Calculated properties

crystal & symmetry & case & experiment & theory & remark & volume per atom [Å³ per atom] \\
\hline
lead mercury tin telluride Pb2HgSn2Te5 & P4mm & - & - & PET-OMAD-S (machine-learned potential) & - & 30 \\
barium titanium molybdenum oxide Ba2TiMoO6 & P4/mmm & (001) in-plane biaxial strain of -0.5% & - & DFT-PBE & - & 13 \\
T2-phase sodium niobium oxide & - & (110) in-plane biaxial strain of +2% & unstrained NaNbO3 (Pbcm): volume 11.92 Å³/atom (diffraction) & DFT-PBE & - & 13 \\
ordered Ga0.5Al0.5N & P3m1 & - & - & PET-MAD-S 1.6 (machine-learned potential) & - & 11 \\
lanthanum yttrium nitride LaYN2 & R-3m & - & - & DFT-PBE & - & 17 \\
In2AsP & P-4m2 & -1.2% biaxial strain in the (001) plane & - & GFN1-xTB (tight binding) & - & 27 \\
TaSi5Ge6 & P-4m2 & under 4 GPa & - & PET-OMat-S (machine-learned potential) & - & 21 \\
hafnium zirconium titanium sulfide Hf2ZrTiS8 & P-42m & under 5 GPa & - & DFT (LDA) & - & 18 \\
Ga3Al5As8 & P3m1 & +1.2% biaxial strain in the (11-20) plane & - & DFT-PBE & - & 24 \\
aluminum indium gallium antimonide Al2InGa3Sb6 & P31m & - & - & MACE-MPA-0 (machine-learned potential) & - & 31 \\
PbSiS3 & R3c & +2% uniaxial strain along [0001] & - & PET-OMat-S (machine-learned potential) & - & 29 \\
SbGaAs2 & R3m & - & - & SevenNet-0+D3(BJ) (machine-learned potential) & - & 27 \\
InAlPAs & Pmm2 & - & - & MACE-MPA-0 (machine-learned potential) & - & 25 \\
InSbO2Se2 & Cmmm & - & - & MACE-MPA-0 (machine-learned potential) & doubtful: it relaxed to a cell whose proportions differ from the given one's by over 8% & 21 \\
As2GaAlN4 & P3m1 & - & - & DFT-PBE & - & 15 \\
TiSSe & P-3m1 & - & - & PBE+D3(BJ) & - & 19 \\
Ga3As2Sb & P3m1 & - & - & DFT-PBEsol & - & 25 \\
intermetallic K4AgAuBi2 & C2/m & - & - & DFT-PBEsol & - & 34 \\
HfSiC2 & P63mc & +1.5% biaxial strain in the (10-10) plane & - & DFT-r2SCAN & - & 13 \\
GeSi11 & Pmm2 & +2% uniaxial strain along [010] & - & DFT-PBEsol & - & 21 \\
lead mercury telluride Pb2HgTe3 & Immm & - & - & DFT (LDA) & - & 30 \\
K2CaC2O6 & R-3m & (10-10) in-plane biaxial strain of -2% & unstrained K2CaC2O6 (R-3m): volume 13.80 Å³/atom (diffraction) & DFT (LDA) & - & 13 \\
copper indium aluminum sulfide Cu2InAlS4 & I-4 & (001) in-plane biaxial strain of +1% & - & PBE+D3(BJ) & - & 20 \\
lithium metathioborate & P3m1 & - & - & SevenNet-l3i5 (machine-learned potential) & - & 15 \\
alpha-magnesium antimonide & - & (10-10) in-plane biaxial strain of -3% & unstrained Mg3Sb2 (P-3m1): volume 26.18 Å³/atom (diffraction) & DFT-PBEsol & - & 25 \\
ideal β-cristobalite GeO2 & Fd-3m & - & GeO2 (P42/mnm): volume 9.23 Å³/atom (diffraction) & DFT-PBEsol & - & 21 \\
SnSiGe2 & R3m & - & - & DFT (LDA) & - & 24 \\
CsRbGe2I6 & P4/mmm & at 2 GPa & - & DFT-PBEsol & - & 37 \\
SnGeSi2O8 & Imm2 & - & - & DFT-PBE & - & 10 \\
scandium indium aluminum nitride Sc2InAl2N5 & R-3m & - & - & DFT-PBEsol & - & 10 \\
rocksalt aluminum nitride & - & (111) in-plane biaxial strain of +1% & unstrained AlN (P63mc): volume 10.43 Å³/atom (diffraction) & DFT-PBE & - & 9 \\
intermetallic SrNaInHg & P4/nmm & - & - & DFT-PBE & - & 30 \\